Task: estimate the BLYP result for B27 FeB (+1.6% biaxial strain in the (001) plane, other dimensions held).
Answer: average DOS within approximately ±0.2 eV of the Fermi level 0.834 states/eV per atom, spin polarisation near the Fermi level -73.43 % and highest spin moment of any atom 1.216 μ_B
In experiments on unstrained FeB (Pnma), the ordered moment is 1.1 μB (for Fe, 4 K, magnetisation).

Task: estimate the LDA result for a two-dimensional crystal of MoSSe.
Answer: CBM depth below vacuum 3.90 eV

Task: estimate the PET-OMat-S (machine-learned potential) result for hexagonal LaIn2Bi2As [P-6m2] (at 1 GPa).
Answer: volume 38.5 Å³/atom

Task: estimate the PBE result for hexagonal Pr2O3 (+2% biaxial strain in the (10-10) plane).
Answer: c-axis lattice parameter 6.128 Å, volumetric mass density 7.030 g/cm^3, average nearest-neighbor distance 2.358 Å, minimum distance from Pr to its nearest neighbors 2.309 Å, longest Pr bond length in the first coordination shell 2.742 Å and strain component in the direction normal to (10-10) -2.076 %
In the lab, unstrained Pr2O3 (P-3m1) shows a = 3.85, c = 6 Å (powder X-ray diffraction). In the lab, unstrained Pr2O3 (hexagonal, P-3m1) shows a density of 7.07 g/cm³.

Task: estimate the PBEsol result for cubic PtZnAl [F-43m].
Answer: volume 17.0 Å³/atom

Q: What does MACE-MPA-0 (machine-learned potential) give for rocksalt SnTe [Fm-3m] (-2% biaxial strain in the (001) plane) (remark: without LO-TO splitting)?
A: The highest optical phonon frequency at Γ is 54 cm^-1.
In the lab, unstrained SnTe (rock salt, Fm-3m) shows a zone-centre TO phonon of 3.2 meV (4 K).

Task: estimate the HSE03 result for a two-dimensional crystal of CoIrCl6 (+0.75% biaxial strain in its plane).
Answer: theoretical band gap Eg 2.20 eV

Task: estimate the HSE06 result for cubic GeSi7 [P-43m] (-1.2% biaxial strain in the (001) plane).
Answer: theoretical band gap Eg 1.04 eV

Q: What does PBEsol give for tetragonal NiCuAl2 [P4/mmm] (+1% biaxial strain in the (100) plane)?
A: The average DOS within approximately ±0.2 eV of the Fermi level is 0.224 states/eV per atom, the mean magnitude of the group velocity on the Fermi surface is 9.213 10⁵ m/s, the strain-induced change in total energy is 1.471 meV atom⁻¹ and the ⟨σ∥⟩ (tension positive) is 1.878 GPa.

Task: estimate the PBEsol result for cubic V2MoRu [Fm-3m] (at 3 GPa).
Answer: volume 13.4 Å³/atom

Task: estimate the PBEsol result for Pb5Se4Te [C2/m].
Answer: formation energy per atom -0.49 eV per atom

Q: What does PBEsol give for RuO2 [P42/mnm]?
A: The volume is 10.2 Å³/atom.
As measured, it has a volume of 10.46 Å³/atom (diffraction).

Task: estimate the optB88-vdW result for L12 NbRu3 [Pm-3m].
Answer: volume 15.0 Å³/atom

Q: What does rVV10 give for GeCr2SiS6 [R3] (remark: not the ground state)?
A: The harmonic mean of the directional hole effective masses is 2.241 m_0, the shear modulus (VRH average) is 23.32 GPa, the polycrystalline Young's modulus (Hill) is 59.36 GPa, the single-crystal elastic constant C11 is 144.6 GPa, the single-crystal elastic constant C12 is 36.26 GPa and the single-crystal elastic constant C13 is 16.20 GPa.

Q: What does AM05 give for cubic YAu2Tl [Fm-3m]?
A: The volume is 21.0 Å³/atom.

Q: What does SCAN give for CuAu-ordered GaAlAs2 (-2% biaxial strain in the (001) plane)?
A: The volume is 22.3 Å³/atom.